Computed values

Q: What does r²SCAN give for SrPbF6 in No. 148?
A: The effective mass of electrons is 1.07 m₀.

Task: estimate the LDA result for BaSrCuZn in R3m (on the lattice of BaSrPtZn).
Answer: density of states within about 0.2 eV of the Fermi energy 0.736 states/eV per atom

Q: What does PBEsol give for Ca2ThS4 in No. 65?
A: The G_VRH is 26.12 GPa, the polycrystalline Young's modulus (Hill) is 64.37 GPa, the highest Gamma-point phonon wavenumber of the calculated cell is 280.8 cm-1, the Poisson's ratio νH in the Hill approximation is 0.232, the polycrystalline longitudinal sound velocity is 4.364 km s⁻¹ and the shear sound speed (polycrystalline) is 2.577 km s⁻¹.

When unstrained NiSi2 (Fm-3m) is measured, the plasma energy is 4.6 eV (Drude fit to optical constants). When unstrained NiSi2 (Fm-3m) is measured, the plasma energy is 4.6 eV.
Task: estimate the GAM result for CaF2-type NiSi2 ((111) in-plane biaxial strain of +3.6%, no out-of-plane cell relaxation).
Answer: density of states within about 0.2 eV of the Fermi energy 0.318 states/eV per atom, mean carrier speed at the Fermi energy 6.704 10⁵ m/s, direction-averaged Drude plasma frequency 5.648 eV, ab-plane unscreened plasma frequency 5.730 eV, unscreened plasma frequency along c 5.478 eV and direction-averaged ρλ 12.23 10⁻¹⁶ Ω m²

Task: estimate the revTPSS result for ZrTiCu in No. 74.
Answer: density of states within about 0.2 eV of the Fermi energy 1.578 states/eV per atom

Q: What does PET-OMat-S (machine-learned potential) give for Ti2FeCoAl8 in No. 139?
A: The V/N is 14 Å³/atom.

Q: What does PET-OMAD-S (machine-learned potential) give for Cd2ZnS2Te in No. 44?
A: The V/N is 26 Å³/atom.

Q: What does HSE06 give for Cu4ZnAl in C2/m (-1.5% biaxial strain in the (100) plane)?
A: The theoretical Eg is 0.0 eV.

Q: What does r²SCAN give for MnCd3O4 in No. 47 (remark: not the ground state)?
A: The lowest optical phonon frequency at Γ (imaginary shown as negative) is 90.30 cm-1.

Measurements on unstrained WSnO4 (β, cubic, P213) find a band gap of 2.6 eV.
Q: What does PBEsol give for orthorhombic WSnO4 (+0.75% (100) biaxial strain) (remark: doubtful: two programs disagree under PBEsol)?
A: The theoretical minimum direct band gap is 1.259 eV.

Q: What does DD-r2SCANH give for GaAl2P3 in No. 156 (uniaxially strained by -0.8% along [0001])?
A: The theoretical minimum direct band gap is 3.073 eV.

Task: estimate the PBEsol result for ReAlPb in P4/nmm.
Answer: density of states within about 0.2 eV of the Fermi energy 0.622 states/eV per atom, elastic constant C11 121.0 GPa, elastic constant C12 133.2 GPa, elastic constant C13 45.55 GPa, elastic constant C33 90.82 GPa and elastic constant C44 19.13 GPa

Q: What does MACE-MPA-0+D3(BJ) (machine-learned potential) give for ordered In0.75Ga0.25Te in No. 160?
A: The V/N is 34 Å³/atom.

Q: What does PBEsol give for BaTiN2 in No. 129?
A: The bulk modulus K is 114 GPa.

Q: What does PBEsol give for Au3AsTe4 in No. 121 (+1.5% (001) biaxial strain)?
A: The density of states within about 0.2 eV of the Fermi energy is 0.448 states/eV per atom, the energy difference ΔE with respect to the unstrained lattice is 1.459 meV/atom and the avg. in-plane stress (+ = tension) is 0.523 GPa.

Q: What does SevenNet-0 (machine-learned potential) give for Mg6Zn2N in No. 123?
A: The G_VRH is 14.80 GPa, the polycrystalline Young's modulus (Hill) is 40.27 GPa, the elastic constant C11 is 73.47 GPa, the elastic constant C12 is 38.81 GPa, the elastic constant C13 is 39.51 GPa and the elastic constant C33 is 54.80 GPa.

Task: estimate the SOGGA result for Ta3Cu in No. 123.
Answer: V/N 16 Å³/atom

Q: What does r²SCAN give for TiRh5 in Cmmm (at 10 GPa)?
A: The V/N is 13 Å³/atom.

Task: estimate the PBEsol result for K2BaCd2O4 in C2/m (remark: doubtful).
Answer: directionally averaged hole effective mass (harmonic mean) 2.332 m₀

Q: What does PET-MAD-S 1.6+D3(BJ) (machine-learned potential) give for MgZn2CdS2Se2 in No. 6?
A: The E_form is -1.0 eV/atom.

Task: estimate the MS-B86bl result for CAsO3 in R-3m (remark: doubtful).
Answer: directionally averaged hole effective mass (harmonic mean) 0.727 m₀

Task: estimate the PET-OMAD-S (machine-learned potential) result for TaTiMoP3 in No. 146.
Answer: E_form -1.0 eV/atom

Task: estimate the optB88-vdW result for ScZrP2 in R-3m.
Answer: V/N 19 Å³/atom

Q: What does HISS+SOC give for ZnGa2Se2S2 in No. 5?
A: The V/N is 22 Å³/atom.